DFT results

formula  symmetry  case  theory  result  expt.
tetragonal Na4Mn4P3N  P4mm, #99  -  r²SCAN  energy of formation -0.60 eV per atom  -
rhombohedral BiAlF6  R-3, #148  -  r²SCAN  volume 13.8 Å³ per atom  -
Sr2BN2Br  R-3m  -  GGA-PBE  net moment 0.00 μB per atom  -
hexagonal perovskite BaNiO3  -  ion: Ba, by: vacancy  the learned potential PET-MAD (on structures that it relaxed and DFT didn't)  migration barrier for Ba by vacancies, by a learned potential 2.84 eV; migration barrier for Ba by vacancies in all three directions, by a learned potential 2.84 eV  -
monoclinic Ca2(OH)4·3H2O  C2, #5  compare: mixture  GGA-PBE  volume in PBE 9.54 Å³ per atom; formation energy in PBE -1.466 eV per atom  -
triclinic SrPb2(PF6)F5  P1, #1  gap: HSE06, wavelength: 589, thickness: 500  an independent-particle absorption spectrum (r2SCAN+rVV10, shifted to HSE06's gap)  Abbe number 51.3  -
(SF3)(BF4)  R3m  -  r2SCAN+D4  energy of formation -2.36 eV per atom  (SF3)(BF4) (phase not stated): formation enthalpy = -2025 kJ/mol (298 K)
rhombohedral Lu2Co11Zn6  R-3m, #166  -  r²SCAN  volume 13.4 Å³ per atom  -
perovskite RbMnF3  -  bands: r2scan, kelvin: 600  r2SCAN+DMFT on the frontier bands at 600 K, paramagnetic  paramagnet's gap by DMFT on the frontier bands 7.9 eV; paramagnet's lasting local moment along one axis by DMFT on the frontier bands 5 μB; instantaneous local moment along one axis by DMFT on the frontier bands 5 μB  -
monoclinic Ca2InRuO6  C2/m, #12  -  r²SCAN  density 5.29 g/cm³; energy above competing phases 28 meV/atom; cohesive energy 5.20 eV/atom  -
orthorhombic Zr2WB3  Cmcm, #63  -  GGA-PBE  net moment 0.00 μB per atom  -
hexagonal RbVWBr6  P-6m2, #187  -  r2SCAN+U+rVV10  energy of formation -1.11 eV per atom  -
LaHCl  R-3m  -  rev-vdW-DF2  depth of a free layer's highest filled level below the vacuum's 3.77 eV; step in the vacuum level across a free layer 0.00 eV; computed excess of a free layer's band gap over the crystal's 0.00 eV; net moment of a free layer 0 μB per nm²; exfoliation energy 12.7 meV/Å²  -
Ni3O3(OH)  C2/m  -  r2SCAN+U  largest atomic moment 1.66 μB; magnetisation 0.16 T; lead of parallel spins over the best other order -73.3 meV per magnetic atom  -
monoclinic Co4Fe3Cr5S16  P2, #3  -  r²SCAN  largest atomic moment 3.70 μB; magnetisation 0.29 T; size of the spin polarisation at Fermi level 6 %; lead of parallel spins over the best other order -90 meV per magnetic atom  -
cubic Sr2PI  Fd-3m, #227  -  HSEsol  net moment 0.00 μB per atom  -
hexagonal FeNb3Se6  P6322, #182  -  r²SCAN  largest atomic moment 3.24 μB; magnetisation 0.00 T; size of the spin polarisation at Fermi level 0.0 %; lead of parallel spins over the best other order -11 meV per magnetic atom  -
orthorhombic ScReB4  Cmmm, #65  -  r²SCAN  bulk modulus 251 GPa  -
hexagonal KCuTe  P63/mmc, #194  -  r²SCAN  volume 28.7 Å³ per atom  -
monoclinic Ir2B3  Cm, #8  no spin  r²SCAN  bulk modulus 275 GPa  -
tetragonal TlInSe2  I-4m2, #119  no spin  r2SCAN+rVV10  volume 28.7 Å³ per atom  TlInSe2 (I4/mcm): volume = 27.90 Å³/atom (diffraction)
hexagonal KCaAs  P-6m2, #187  -  r²SCAN  net moment 0.00 μB per atom  -
CaYPt2  P4/mmm  -  r²SCAN  volume 21.1 Å³ per atom  -
orthorhombic Mn6Fe3Se10  C222, #21  -  r²SCAN  gain of a non-collinear order over the lowest collinear one 0.0 meV per magnetic atom; gain of a non-collinear order with the crystal held 0.0 meV per magnetic atom; gain of a non-coplanar order over the lowest flat or collinear one 0.0 meV per magnetic atom; gain of the lowest order found, collinear or not, over the try's own 0.0 meV per magnetic atom; net moment per magnetic atom with spins free to turn 1.78 μB; magnetisation with spins free to turn 0.40 T  -